Compound & Symmetry & experiment & Theory & Volume [Å³ per atom] \\
\hline
orthorhombic Y3Au2Zn3 & Cmcm, no. 63 & - & PBEsol & 20.6 \\
trigonal Co2Ga2Ge & P-3m1, no. 164 & - & MACE-MPA-0 (machine-learned potential) & 13.7 \\
Ni2CuSn & Pmmm & Ni2CuSn (Fm-3m): volume = 13.05 Å³/atom (diffraction) & HSEsol+SOC & 12.6 \\
orthorhombic MoBiO4 & Pnc2, no. 30 & - & PET-OMat-S (machine-learned potential) & 13.7 \\
hexagonal Ti4GaC2Se & P-6m2, no. 187 & - & r2SCAN+D3(BJ)-ATM & 13.4 \\
orthorhombic PbCd4Te5 & Imm2, no. 44 & - & r²SCAN & 37.5 \\
monoclinic TaMo3Se4S2Te2 & Cm, no. 8 & - & r2SCAN+D3(BJ) & 21.5 \\
tetragonal V2Ir3Zn & P4/mmm, no. 123 & - & r2SCAN+SOC & 13.7 \\
orthorhombic PbCdSnTe3 & Imm2, no. 44 & - & PBEsol & 30.4 \\
tetragonal Sr3CaCu2Sb2 & P-4m2, no. 115 & - & LDA & 26.6 \\
BaPd2Ge & R-3m & - & r²SCAN & 23.5 \\
tetragonal Sr2GeO4 & I4/mmm, no. 139 & - & MACE-MPA-0 (machine-learned potential) & 13.4 \\
monoclinic TaNb5S8 & Pm, no. 6 & - & PBEsol & 18.7 \\
cubic CaSiO3 perovskite & Pm-3m & CaSiO3 (P-1): volume = 12.18 Å³/atom (diffraction) & HISS & 9.0 \\
rhombohedral K4PdAs2 & R-3m, no. 166 & - & r²SCAN & 35.9 \\
monoclinic In3AlGa2N5As & Cm, no. 8 & - & r²SCAN & 14.9 \\
orthorhombic Pb2Si2GeC3 & Amm2, no. 38 & - & vdW-DF2 & 19.4 \\
tetragonal Ca4In2Ga2P3N & I4mm, no. 107 & - & PBEsol & 22.2 \\
beta-Zn2V2O7 & C2/m & volume = 12.71 Å³/atom (diffraction) & PBEsol & 12.0 \\
rhombohedral RbKCl2F12 & R-3, no. 148 & - & r²SCAN & 14.4 \\
monoclinic Sr2SnS3 & C2/c, no. 15 & - & r²SCAN & 27.1 \\
Zr6CoRu3Sn6 & P-6 & - & PBEsol & 19.4 \\
monoclinic InGa2P3 & C2/m, no. 12 & - & r²SCAN & 22.0 \\
rhombohedral La4Zn2In & R-3m, no. 166 & - & r2SCAN+SOC & 29.8 \\